{"compound": "TiCu2Al", "space_group": "P4mm", "method": "DFT (PBEsol)", "bulk elastic modulus [GPa]": 139}
{"compound": "antifluorite Mg2Pb", "method": "PET-OMAD-S (machine-learned potential)", "bulk elastic modulus [GPa]": 39, "experimental value": "bulk modulus = 38.6 GPa"}
{"compound": "SrBi3", "space_group": "Pm-3m", "method": "DFT (PBEsol)", "bulk elastic modulus [GPa]": 49}
{"compound": "CaGe2", "space_group": "P-3m1", "method": "PET-OMAD-S (machine-learned potential)", "bulk elastic modulus [GPa]": 52}
{"compound": "LaPdPb2", "space_group": "P4/mmm", "method": "DFT-LDA", "bulk elastic modulus [GPa]": 80}
{"compound": "TiTaRuAl", "space_group": "P4mm", "method": "DFT (PBEsol)", "bulk elastic modulus [GPa]": 160}
{"compound": "AgCuAl", "space_group": "F-43m", "method": "DFT (r2SCAN)", "bulk elastic modulus [GPa]": 96}
{"compound": "TiMoC", "space_group": "I4_1md", "method": "PET-OMat-S (machine-learned potential)", "bulk elastic modulus [GPa]": 198}
{"compound": "antifluorite Li2S", "system": "+3% biaxial strain in the (110) plane", "method": "DFT (PBEsol)", "bulk elastic modulus [GPa]": 35, "experimental value": "unstrained Li2S (Fm-3m): bulk modulus = 41 GPa"}
{"compound": "WMoC", "space_group": "P3m1", "method": "PET-OMat-S (machine-learned potential)", "bulk elastic modulus [GPa]": 279}
{"compound": "Zr2RuB", "space_group": "P6_3/mmc", "method": "DFT (PBEsol)", "bulk elastic modulus [GPa]": 161}
{"compound": "AlB2-type YB2", "method": "DFT-LDA", "bulk elastic modulus [GPa]": 182}
{"compound": "LiRhAl2", "space_group": "Fm-3m", "method": "PET-OMAD-S (machine-learned potential)", "bulk elastic modulus [GPa]": 116}
{"compound": "γ-MoC", "space_group": "P-6m2", "system": "at 5 GPa", "method": "DFT (PBEsol)", "bulk elastic modulus [GPa]": 394}
{"compound": "Hf3ZrN4", "space_group": "Pm-3m", "method": "DFT (PBEsol)", "bulk elastic modulus [GPa]": 288}
{"compound": "HfWSi", "space_group": "P3m1", "method": "DFT (PBEsol)", "bulk elastic modulus [GPa]": 165}
{"compound": "LaScInN3", "space_group": "I4mm", "method": "DFT (PBEsol)", "bulk elastic modulus [GPa]": 138}
{"compound": "InAl2P2Sb", "space_group": "P3m1", "method": "DFT (PBEsol)", "bulk elastic modulus [GPa]": 62}
{"compound": "alpha-GaN", "method": "DFT (PBEsol)", "bulk elastic modulus [GPa]": 190, "experimental value": "bulk modulus = 210 GPa (wurtzite, 300 K, adiabatic, from the measured elastic constants)"}
{"compound": "TaTiMo", "space_group": "P3m1", "method": "PET-OMat-S (machine-learned potential)", "bulk elastic modulus [GPa]": 173}
{"compound": "PtCu2", "space_group": "Fd-3m", "method": "DFT (PBEsol)", "bulk elastic modulus [GPa]": 208}
{"compound": "ZnCdC2O6", "space_group": "R-3", "method": "DFT (PBEsol)", "bulk elastic modulus [GPa]": 117}
{"compound": "AlPb3", "space_group": "Pm-3m", "method": "EAM (force field)", "bulk elastic modulus [GPa]": 54}
{"compound": "In2AlPSb2", "space_group": "I-4m2", "method": "PET-OMat-S (machine-learned potential)", "bulk elastic modulus [GPa]": 48}